Computed values

Calculations on SrGaSnH [No. 156] with GGA-PBE yield a directional harmonic mean hole mass ⟨1/m<sub>h</sub>*⟩⁻¹ of 0.054 m₀. With RPBE, we obtain for rock-salt MgS [Fm-3m] a directional harmonic mean hole mass ⟨1/m<sub>h</sub>*⟩⁻¹ of 0.513 m₀. With LDA, we obtain for nitratine (sodium nitrate) [No. 167] (2.5 GPa) (remark: doubtful) a directional harmonic mean hole mass ⟨1/m<sub>h</sub>*⟩⁻¹ of 5.820 m₀. With revPBE, we obtain for CaZn<sub>2</sub>N<sub>2</sub> [No. 164] a directional harmonic mean hole mass ⟨1/m<sub>h</sub>*⟩⁻¹ of 0.296 m₀. With r²SCAN, we obtain for ScInAlN<sub>3</sub> [No. 156] (remark: doubtful) a directional harmonic mean hole mass ⟨1/m<sub>h</sub>*⟩⁻¹ of 0.691 m₀. With PW91, we obtain for ScAl<sub>2</sub>N<sub>3</sub> [No. 119] (remark: doubtful) a directional harmonic mean hole mass ⟨1/m<sub>h</sub>*⟩⁻¹ of 1.782 m₀. With GGA-PBEsol, we obtain for BeHgS<sub>2</sub> [No. 160] (+2.4% uniaxial strain parallel to [0001]) a directional harmonic mean hole mass ⟨1/m<sub>h</sub>*⟩⁻¹ of 0.276 m₀, a G<sub>VRH</sub> of 30.39 GPa, a Young's modulus (Voigt–Reuss–Hill average) of 79.21 GPa, an elastic constant C<sub>11</sub> of 95.52 GPa and an elastic constant C<sub>12</sub> of 39.65 GPa. With WC, we obtain for half-Heusler TiNiSi a directional harmonic mean hole mass ⟨1/m<sub>h</sub>*⟩⁻¹ of 1.148 m₀. With GGA-PBEsol, we obtain for wurtzite beryllium telluride a directional harmonic mean hole mass ⟨1/m<sub>h</sub>*⟩⁻¹ of 0.348 m₀, a G<sub>VRH</sub> of 40.93 GPa, a Young's modulus (Voigt–Reuss–Hill average) of 100.3 GPa, an elastic constant C<sub>11</sub> of 120.4 GPa and an elastic constant C<sub>12</sub> of 35.92 GPa. Calculations on wurtzite BP [P63mc] (+2.4% biaxial strain in the (11-20) plane, other dimensions held) with GFN1-xTB (tight binding) yield a directional harmonic mean hole mass ⟨1/m<sub>h</sub>*⟩⁻¹ of 0.285 m₀, an E(ε) − E(0) of 17.59 meV atom⁻¹ and an average in-plane stress (tensile positive) of 9.297 GPa. With SCAN, we obtain for CsCl-type rubidium iodide [No. 221] a directional harmonic mean hole mass ⟨1/m<sub>h</sub>*⟩⁻¹ of 0.914 m₀. With LDA, we obtain for PbBrCl (lead bromochloride) [No. 129] a directional harmonic mean hole mass ⟨1/m<sub>h</sub>*⟩⁻¹ of 0.679 m₀. Calculations on BeZnS2 [P-4m2] (+1% uniaxial strain along [100], other dimensions held) with GGA-PBE yield a directional harmonic mean hole mass ⟨1/m<sub>h</sub>*⟩⁻¹ of 0.451 m₀, an E(ε) − E(0) of 0.727 meV atom⁻¹ and a σ<sub>uniaxial</sub> (tensile > 0) of 1.454 GPa. Calculations on In<sub>2</sub>AlPAs<sub>2</sub> [No. 119] (cell parameters taken from In<sub>2</sub>GaPAs<sub>2</sub>) with GGA-PBEsol yield a directional harmonic mean hole mass ⟨1/m<sub>h</sub>*⟩⁻¹ of 0.109 m₀. With GGA-PBEsol, we obtain for rock-salt calcium telluride a directional harmonic mean hole mass ⟨1/m<sub>h</sub>*⟩⁻¹ of 0.303 m₀, a G<sub>VRH</sub> of 25.62 GPa, a Young's modulus (Voigt–Reuss–Hill average) of 63.52 GPa, an elastic constant C<sub>11</sub> of 94.56 GPa and an elastic constant C<sub>12</sub> of 13.74 GPa. Calculations on MgBeSe2 [P3m1] with GGA-PBEsol yield a directional harmonic mean hole mass ⟨1/m<sub>h</sub>*⟩⁻¹ of 0.529 m₀. In experiments on unstrained ZnS (P63mc), the hole mass is 1.4 m_e (along c, top). With GLLB-SC, we obtain for wurtzite zinc sulphide [No. 186] (+3% biaxial strain parallel to (0001)) a directional harmonic mean hole mass ⟨1/m<sub>h</sub>*⟩⁻¹ of 0.432 m₀. In experiments on unstrained ZnSe (zincblende, F-43m), the hole mass is 0.6 m_e (300 K). With GGA-PBEsol, we obtain for ZnSe [F-43m] (on the lattice of ZnS) a directional harmonic mean hole mass ⟨1/m<sub>h</sub>*⟩⁻¹ of 0.248 m₀. With GGA-PBEsol, we obtain for CaCd<sub>2</sub>As<sub>2</sub> [No. 164] (cell parameters taken from CaZn<sub>2</sub>As<sub>2</sub>) a directional harmonic mean hole mass ⟨1/m<sub>h</sub>*⟩⁻¹ of 0.117 m₀. With LDA, we obtain for Sc<sub>2</sub>GaN<sub>3</sub> [No. 139] (remark: doubtful: the gap is so narrow that the bands may be inverted) a directional harmonic mean hole mass ⟨1/m<sub>h</sub>*⟩⁻¹ of 0.344 m₀. With GGA-PBEsol, we obtain for AlB<sub>2</sub>N<sub>2</sub>P [No. 119] a directional harmonic mean hole mass ⟨1/m<sub>h</sub>*⟩⁻¹ of 0.369 m₀, a G<sub>VRH</sub> of 165.8 GPa, a Young's modulus (Voigt–Reuss–Hill average) of 396.4 GPa, an elastic constant C<sub>11</sub> of 469.4 GPa and an elastic constant C<sub>12</sub> of 34.05 GPa. With rSCAN, we obtain for In<sub>2</sub>AlPSb<sub>2</sub> [No. 119] a directional harmonic mean hole mass ⟨1/m<sub>h</sub>*⟩⁻¹ of 0.125 m₀. With optB88-vdW, we obtain for Ga<sub>2</sub>ScN<sub>3</sub> [No. 119] a directional harmonic mean hole mass ⟨1/m<sub>h</sub>*⟩⁻¹ of 0.960 m₀. With GGA-PBEsol, we obtain for magnesite (magnesium carbonate) [No. 167] (+1% biaxial strain parallel to (0001)) a directional harmonic mean hole mass ⟨1/m<sub>h</sub>*⟩⁻¹ of 3.065 m₀, an E(ε) − E(0) of 1.408 meV atom⁻¹ and an average in-plane stress (tensile positive) of 2.750 GPa.